Ni (Fm-3m), no spin by r2SCAN meta-GGA (remark: doubtful) → D(E) averaged from about 0.4 eV below to about 0.4 eV above EF 2.039 states/eV per atom
HfTaS2Te2, 2D sheet, -0.5% biaxial strain in its plane by DFT (PBEsol) → theoretical E_gap 0.0 eV
Hf2ZrGeO8 (R3m) by r2SCAN+D3(BJ) → average volume per atom 10 Å^3/atom
hexagonal TaNbN2 (P-6m2, No. 187) by DFT (PBEsol) → C13 179.5 GPa, C33 660.6 GPa, C44 212.8 GPa, Poisson's ratio νH in the Hill approximation 0.242, speed of sound (longitudinal, polycrystalline) 7.300 km s⁻¹, transverse wave speed cT in a polycrystalline solid 4.260 km s⁻¹
cubic CuAlCr4S8 (F-43m, No. 216), +0.5% biaxial strain in the (111) plane by MACE-MPA-0 (machine-learned potential) → strain energy 0.460 meV atom⁻¹, mean in-plane stress (negative in compression) 0.831 GPa
cubic perovskite lead metastannate by DFT (PBEsol) → average volume per atom 13 Å^3/atom [measured: PbSnO3 (Fd-3m): volume = 15.39 Å³/atom (diffraction)]
tetragonal ZrHfN2 (P4/mmm, No. 123) by optB88-vdW → compression modulus 252 GPa
monoclinic CoPtPdNi (Pm, No. 6) by PET-OMat-S (machine-learned potential) → min. optical phonon freq. at Γ (imag. as negative) 79.92 cm^-1
2H-aluminum phosphide, at 0.5 GPa by GW (G0W0@LDA) → theoretical E_gap 2.8 eV [measured: AlP (F-43m) at ambient pressure: band gap = 2.42 eV (298 K)]
tetragonal Li2LuInO4 (I-4m2, No. 119), on the lattice of Li2ScInO4 by r2SCAN meta-GGA (remark: without LO-TO splitting) → highest-frequency Γ mode without LO–TO splitting 613 cm^-1
tetragonal Cs2PbGeBr6 (P4/mmm, No. 123) by PET-OMat-S (machine-learned potential) → formation energy -1.3 eV/atom
trigonal Te (P3121) by MACE-MPA-0 (machine-learned potential) (remark: doubtful: it relaxed to a cell whose proportions differ from the given one's by over 8%) → C44 17.66 GPa, Poisson's ratio νH in the Hill approximation 0.389, speed of sound (longitudinal, polycrystalline) 2.914 km s⁻¹, transverse wave speed cT in a polycrystalline solid 1.242 km s⁻¹, Debye characteristic temperature from elastic data 130.8 K [measured: C44 = 31.3 GPa (single crystal, 295 K, sound velocity), Poisson's ratio = 0.33 (hexagonal), longitudinal speed of sound = 2610 m/s (hexagonal, 293 K), transverse speed of sound = 1.41 km/s (polycrystal, 98% dense, ultrasonic pulse-echo), Debye temperature = 153 K (low temperature limit)]
VMoO5 (Amm2) by vdW-DF-C09 → D(E) averaged from about 0.2 eV below to about 0.2 eV above EF 0.399 states/eV per atom, spin polarization near the Fermi level 56.35 %, highest spin magnetic moment among all atomic sites 0.369 Bohr magnetons [measured: VMoO5 (P4/n): ordered moment = 0.41 μB (for V, 2 K, neutron powder diffraction)]
monoclinic InAu7O4 (C2/m, No. 12), +1% biaxial strain in the (100) plane by DFT (PBE) (remark: doubtful) → unit cell dimension a 7.108 angstrom, mean nearest-neighbour distance 2.113 angstrom, shortest center-to-vertex distance in the O coordination polyhedron 2.066 angstrom, distance from O to its farthest first-shell neighbor 2.124 angstrom
rhombohedral zinc silicon arsenide (ZnSiAs2) (R3m, No. 160) by DFT (PBE) → theoretical E_gap 0.0 eV [measured: ZnSiAs2 (chalcopyrite, I-42d): band gap = 1.7 eV (300 K, direct)]
rhombohedral YGaN2 (R-3m, No. 166) by r2SCAN meta-GGA → min. optical phonon freq. at Γ (imag. as negative) 84.43 cm^-1, one-third of the trace of the high-frequency dielectric tensor 8.072, zero-frequency electronic refractive index (directional average) 2.841
rock-salt titanium nitride (Fm-3m, No. 225) by DFT (PBEsol) (remark: without LO-TO splitting) → highest-frequency Γ mode without LO–TO splitting 536 cm^-1
WSSe, 2D sheet, +3% biaxial strain in its plane by Stillinger-Weber (force field) → strain energy 23.87 meV atom⁻¹, avg. in-plane σ2D (tension > 0) 4.005 N/m
trigonal Sn2GeTe3 (P-3m1, No. 164), -2% biaxial strain in the (0001) plane by MACE-MPA-0 (machine-learned potential) → average volume per atom 30 Å^3/atom
rhombohedral In4PAs3 (R3m, No. 160) by DFT (PBEsol) → average volume per atom 28 Å^3/atom
rhombohedral ScInN2 (R-3m, No. 166) by DFT (PBE) → compression modulus 179 GPa
monoclinic NiSnBi2O8 (C2/m, No. 12) by DFT-LDA (remark: doubtful: a missing or small moment may come from starting with too little spin, or none) → theoretical E_gap 0.0 eV
Hf6CoBi2 (P-62m), +1.5% biaxial strain in the (0001) plane by PET-OMAD-S (machine-learned potential) → average volume per atom 21 Å^3/atom
trigonal KPdS6I (P312, No. 149) by MACE-MPA-0 (machine-learned potential) (remark: without LO-TO splitting) → highest-frequency Γ mode without LO–TO splitting 312 cm^-1
Cr3ZrCN3 (P3m1) by DFT (PBE) → net spin moment 0.1 μB/atom
cubic manganese (Mn) (Im-3m, No. 229) by PET-OMat-S (machine-learned potential) (remark: not the ground state) → average volume per atom 11 Å^3/atom [measured: Mn (I-43m): volume = 12.21 Å³/atom (298 K, diffraction)]
h-BN (P63/mmc), +1.5% biaxial strain in the (0001) plane, other dimensions held by rev-vdW-DF2 → strain energy 12.81 meV atom⁻¹, mean in-plane stress (negative in compression) 15.10 GPa
rhombohedral Ta2WCo9 (R3m, No. 160), -0.75% uniaxial strain along [0001] by DFT (PBEsol) → theoretical E_gap 0.0 eV
tetragonal Ca2ZrTiO6 (P4/mmm, No. 123) by SevenNet-l3i5 (machine-learned potential) → average volume per atom 13 Å^3/atom
trigonal SnC2Si9 (P3, No. 143), +2% biaxial strain in the (0001) plane, other dimensions held by DFT (PBE) → effective mass of electrons 0.31 mₑ
MoSSe (P-3m1) by PET-OMAD-S+D3(BJ) (machine-learned potential) → total-energy difference E − E(ordered P3m1) 1.967 meV atom⁻¹
monoclinic zinc silicon nitride (ZnSiN2) (P2_1/c, No. 14) by DFT-LDA → effective mass of electrons 0.39 mₑ